{"compound": "Fe₅Ir", "space_group": "Amm2, No. 38", "method": "PBEsol", "remark": "doubtful", "net magnetization [μB per atom]": 0.04}
{"compound": "Mn₂Ag₃Al", "space_group": "P4mm, No. 99", "method": "mBEEF", "net magnetization [μB per atom]": 1.28}
{"compound": "Ca2CoZnO2S2", "space_group": "P3m1", "method": "r²SCAN", "net magnetization [μB per atom]": 0.38}
{"compound": "TiCo₂Sn", "space_group": "P4/mmm, No. 123", "system": "-0.5% isotropic strain within the (001) plane", "method": "mBEEF", "net magnetization [μB per atom]": 0.52, "experiment": "unstrained TiCo2Sn (Fm-3m): saturation moment per atom 0.5275 μB"}
{"compound": "FePbTeO₆", "space_group": "P312, No. 149", "method": "PBEsol", "net magnetization [μB per atom]": 0.22}
{"compound": "α-Sr₂VO₄", "space_group": "I4/mmm, No. 139", "system": "-1.5% (100) biaxial strain, out-of-plane dimension fixed", "method": "PBEsol", "net magnetization [μB per atom]": 0.12}
{"compound": "rhenium(VI) fluoride", "space_group": "R3̄, No. 148", "system": "P = 2 GPa", "method": "HSE06+D3(BJ)", "net magnetization [μB per atom]": 0.14}
{"compound": "Ti2TaV3C4", "space_group": "P-3m1", "method": "r²SCAN", "net magnetization [μB per atom]": 0.24}